{"formula": "Co2Ge3Pt2Si", "sg": "Pm", "xc": "MACE-MPA-0 (machine-learned potential)", "average volume per atom [Å^3/atom]": 14.6}
{"formula": "Hf2O8SiZr", "sg": "R3m", "xc": "PBE", "calculated minimum direct band gap [eV]": 2.479}
{"formula": "MoSe4Ta", "sg": "P-6m2", "xc": "r2SCAN", "remark": "doubtful: it includes the strain energy of another functional's geometry", "formation energy [eV/atom]": -0.82}
{"formula": "ZnSnO2", "sg": "Pm", "xc": "rev-vdW-DF2", "calculated energy band gap [eV]": 0.78}
{"formula": "B4InZn", "sg": "Pmmm", "xc": "optB88-vdW", "average volume per atom [Å^3/atom]": 10.7}
{"formula": "Mg2O6SnTi", "sg": "R3", "case": "-3.6% equibiaxial strain in (10-10)", "xc": "PBEsol", "electron effective mass m* [mₑ]": 0.80}
{"formula": "CuLi2O8W2", "sg": "P-1", "case": "-3% strain applied along the [100] axis", "xc": "PBE", "lattice constant a [angstrom]": 4.939, "cell parameter along the b axis [angstrom]": 5.508, "lattice constant c [angstrom]": 6.007, "ρ [g/cc]": 6.645, "mean nearest-neighbor separation [angstrom]": 1.888, "shortest Li nearest-neighbour distance [angstrom]": 2.007, "measured": "CuLi2O8W2 (P-1): a = 4.962, b = 5.492, c = 5.884 Å (powder XRD, on the paper's own axes)"}
{"formula": "B2 TiRu", "sg": "Pm-3m", "case": "+0.8% biaxial strain in the (110) plane", "xc": "r2SCAN", "average volume per atom [Å^3/atom]": 14.6, "measured": "unstrained TiRu (Pm-3m): volume 14.47 Å³/atom (diffraction)"}
{"formula": "B2 GaNi", "xc": "LDA", "average volume per atom [Å^3/atom]": 11.6, "measured": "volume 12.02 Å³/atom (diffraction)"}
{"formula": "GaAlP2", "sg": "Cm", "case": "+2.4% uniaxial strain along [010]", "xc": "r2SCAN", "electron effective mass m* [mₑ]": 0.34}
{"formula": "Au2CdLiRh4", "sg": "Pmmm", "xc": "LDA", "formation energy [eV/atom]": 0.14}
{"formula": "YGaAl2N4", "sg": "P-42m", "xc": "revPBE", "directional harmonic mean hole mass ⟨1/mh*⟩⁻¹ [mₑ]": 1.590}
{"formula": "AlPO4", "sg": "I-4", "case": "-2.25% biaxial strain in the (001) plane, other dimensions held", "xc": "MACE-MPA-0 (machine-learned potential)", "frequency of the lowest Γ-point optical mode (negative values denote imaginary frequencies) [cm^-1]": 124.5}
{"formula": "SnSiSe4", "sg": "C2", "case": "-4.5% biaxial strain in the (010) plane", "xc": "PBEsol", "calculated minimum direct band gap [eV]": 0.789}
{"formula": "Cd3S8Zn5", "sg": "P3m1", "case": "under uniaxial strain of +3% in the [1-100] direction, other dimensions fixed", "xc": "HSEsol", "calculated energy band gap [eV]": 2.17}
{"formula": "BiClTe", "sg": "P63mc", "case": "+1.6% biaxial strain parallel to (0001), zero out-of-plane strain", "xc": "PBE+D3(BJ)", "remark": "without LO-TO splitting", "highest Γ-point phonon frequency [cm^-1]": 186}
{"formula": "NiPS3", "sg": "C2/m", "case": "-1% equibiaxial strain in (001)", "xc": "SCAN", "largest local spin magnetic moment μ_spin [Bohr magnetons]": 1.363, "measured": "unstrained NiPS3 (monoclinic layered honeycomb, C2/m): ordered moment 1.05 μB (for Ni, quoted from earlier experiment)"}
{"formula": "Ge3HfO9Sn2", "sg": "P4mm", "xc": "LDA", "directional harmonic mean hole mass ⟨1/mh*⟩⁻¹ [mₑ]": 1.532}
{"formula": "BaSi2", "sg": "P6/mmm", "case": "-0.5% strain applied along the [1-100] axis", "xc": "PBEsol", "average DOS within approximately ±0.2 eV of the Fermi level [states/eV per atom]": 0.562, "strain energy Es [meV atom⁻¹]": 0.039, "tension-positive uniaxial stress [GPa]": -0.114}
{"formula": "AsGe2SbTe5", "sg": "P3m1", "xc": "HSE06@PBE", "remark": "doubtful: the k-points may have missed a band edge, or a crossing of bands", "calculated energy band gap [eV]": 0.39}
{"formula": "AgIn3Sn", "sg": "Cm", "xc": "PET-OMat-S (machine-learned potential)", "average volume per atom [Å^3/atom]": 25.6}
{"formula": "F7Fe3Li3O", "sg": "Cc", "xc": "PBE+U", "net magnetization [μB per atom]": 0.00}
{"formula": "CoCrFeSi", "sg": "F-43m", "case": "at 5 GPa", "xc": "LDA", "average DOS within approximately ±0.2 eV of the Fermi level [states/eV per atom]": 0.993, "mean carrier speed at the Fermi energy [10⁵ m/s]": 1.600, "spin polarization around the Fermi energy [%]": -35.80, "largest local spin magnetic moment μ_spin [Bohr magnetons]": 1.643}
{"formula": "Al2GaIn2P5", "sg": "Cm", "case": "+1.5% equibiaxial strain in (100)", "xc": "MACE-MPA-0 (machine-learned potential)", "average volume per atom [Å^3/atom]": 23.4}